4H-SnS2 (P63mc) / HSE06@PBE / theoretical E_g^dir 2.207 eV; vs measured: SnS2 (P-3m1): smallest direct gap 2.88 eV (optical measurement)
ZnCd5Se6 (R3) / TPSS / theoretical E_g^dir 0.831 eV
InNaCl4 (R-3m), pressurized to 1.5 GPa / HSE06@PBE / theoretical E_g^dir 3.781 eV
ordered SnS0.5Se0.5, atomically thin sheet / PBE / theoretical E_g^dir 1.173 eV
ordered Sc0.5In0.5N (P4/mmm), ε = -1.5% along [100], all other strain components zero / GW (G₀W₀@PBEsol) / theoretical E_g^dir 1.667 eV
beta-SbO2 (C2/c) / GLLB-SC / theoretical E_g^dir 3.676 eV; vs measured: SbO2 (Pna21): band gap 3.26 eV (powder, UV-vis absorption at room temperature)
Al5Sb4Bi (R3m) / PBE / theoretical E_g^dir 0.703 eV
ordered SrHf0.5Zr0.5O3 (Fm-3m) / PBE / theoretical E_g^dir 3.486 eV
Cd6S5Se (Cm), (001) plane strained biaxially by +1% / HSE06@PBE / theoretical E_g^dir 1.905 eV
hexagonal LiI, (0001) plane strained biaxially by -1.5% / PBE+D3 / theoretical E_g^dir 4.509 eV; vs measured: LiI (P63mc): optical gap 6.12 eV (film, exciton spectrum)
AlSb (F-43m), +3% biaxial strain in the (001) plane / PBE / theoretical E_g^dir 1.215 eV; vs measured: AlSb (F-43m): smallest direct gap 2.22 eV (single crystal, 300 K, p-type, electroreflectance)
ZrCuKS3 (Cmcm) / B3LYP / theoretical E_g^dir 1.927 eV; vs measured: band gap 1.4 eV (powder, diffuse reflectance)
ordered Hf0.5Zr0.5O2 (P21/m) / PBE0@PBE / theoretical E_g^dir 7.066 eV
Cd4GeS6 (Cc), in the Cd4SiS6 lattice / PBE / theoretical E_g^dir 1.327 eV; vs measured: unstrained Cd4GeS6 (Cc): band gap 2.52 eV
zinc-blende Si0.5Ge0.5 (F-43m), (001) plane strained biaxially by +1.6% / GW (G₀W₀@PBE) / theoretical E_g^dir 2.224 eV
Sc2GaN3 (P-3m1), on the lattice of Sc2AlN3 / HSE06 / theoretical E_g^dir 3.146 eV